Computed values

Q: What does r2SCAN give for TaCoNiZn (F-43m)?
A: The mean atomic volume is 12.9 A^3/atom.

Q: What does r2SCAN give for La2NiRh3Sb4 (P-4m2)?
A: The mean atomic volume is 21.6 A^3/atom.

Q: What does r2SCAN give for RbKPtC2 (P3m1)?
A: The mean atomic volume is 25.1 A^3/atom.

Task: estimate the r2SCAN result for Mg3HfZn4 (I4/mmm).
Answer: mean atomic volume 17.3 A^3/atom

Q: What does r2SCAN+U give for CoP2O6 (C2/c)?
A: The mean atomic volume is 11.4 A^3/atom.

Q: What does r2SCAN give for Sc12Ni6Cu (Im-3)?
A: The mean atomic volume is 18.7 A^3/atom.

Q: What does r2SCAN give for Nb4Ir5Sb5 (I-4)?
A: The mean atomic volume is 21.1 A^3/atom.

Q: What does r2SCAN+rVV10 give for C5H9N3S (P-1)?
A: The mean atomic volume is 9.8 A^3/atom.
Experiment gives it a volume of 10.62 Å³/atom (298 K, diffraction).

Q: What does r2SCAN give for Co2CrAl (P4/mmm)?
A: The mean atomic volume is 11.4 A^3/atom.

Q: What does r2SCAN give for Y2CuAg (P4/mmm)?
A: The mean atomic volume is 22.3 A^3/atom.

Task: estimate the r2SCAN result for BaSr3Cu (Pm-3m).
Answer: mean atomic volume 48.0 A^3/atom

Q: What does r2SCAN+U give for Sr4Ti3VO12 (I4/mmm)?
A: The mean atomic volume is 11.8 A^3/atom.

Task: estimate the r2SCAN result for Cs2RbCu2F7 (I4/mmm).
Answer: mean atomic volume 16.6 A^3/atom

Q: What does r2SCAN give for Co3Zn22 (C2/m)?
A: The mean atomic volume is 13.6 A^3/atom.

Q: What does r2SCAN give for LiOsWO6 (P4_2nm)?
A: The mean atomic volume is 10.9 A^3/atom.

Task: estimate the r2SCAN+rVV10 result for Cs2TlSb (Imm2).
Answer: mean atomic volume 43.8 A^3/atom